Task: estimate the PBEsol result for ScTaO4 (space group I-4m2).
Answer: volume per atom 13.1 Å^3/atom

Q: What does GFN1-xTB (tight binding) give for SnSi2Ge3 (space group I-4m2)?
A: The volume per atom is 24.5 Å^3/atom.

Task: estimate the PBEsol result for rutile GeO2 (space group P42/mnm) (-2.4% uniaxial strain along [001]).
Answer: volume per atom 9.4 Å^3/atom
As measured, unstrained GeO2 (P42/mnm) has a volume of 9.20 Å³/atom (diffraction).

Task: estimate the LDA result for PtTaSe4 (space group C2/m) (4 GPa).
Answer: volume per atom 20.1 Å^3/atom

Q: What does RPBE give for Ge2SeTe (space group R-3m)?
A: The volume per atom is 25.7 Å^3/atom.

Task: estimate the PBE+U result for ZrMnLi2F8 (space group I-4).
Answer: volume per atom 11.3 Å^3/atom

Task: estimate the LDA result for GeZnSSe (space group P-6m2).
Answer: volume per atom 24.6 Å^3/atom

Task: estimate the PBEsol result for CoNiAl2 (space group Cmmm) (-0.5% biaxial strain in the (001) plane).
Answer: volume per atom 11.5 Å^3/atom

Task: estimate the PET-MAD-S 1.6+D3(BJ) (machine-learned potential) result for HfSiC2 (space group P63mc).
Answer: volume per atom 13.0 Å^3/atom

Q: What does PBE give for Pb3GeTeSe3 (space group Cm)?
A: The volume per atom is 30.9 Å^3/atom.

Task: estimate the rev-vdW-DF2 result for CdSiSe2 (space group P-6m2).
Answer: volume per atom 26.3 Å^3/atom

Q: What does PET-OMat-S (machine-learned potential) give for CrHfN2 (space group P4/mmm)?
A: The volume per atom is 10.6 Å^3/atom.

Task: estimate the PBE result for SnTiBa2O6 (space group Pmm2) (3 GPa).
Answer: volume per atom 13.8 Å^3/atom

Q: What does PBEsol give for ZrVTi2Ge2Si6 (space group C2)?
A: The volume per atom is 14.4 Å^3/atom.

Q: What does PET-OMat-S+D3(BJ) (machine-learned potential) give for Na2HCl (space group R-3m) (-1% biaxial strain parallel to (10-10))?
A: The volume per atom is 17.6 Å^3/atom.

Task: estimate the PET-OMAD-S (machine-learned potential) result for NaCl-type LaP.
Answer: volume per atom 26.9 Å^3/atom
Experiment gives LaP (Fm-3m) a volume of 27.34 Å³/atom (diffraction).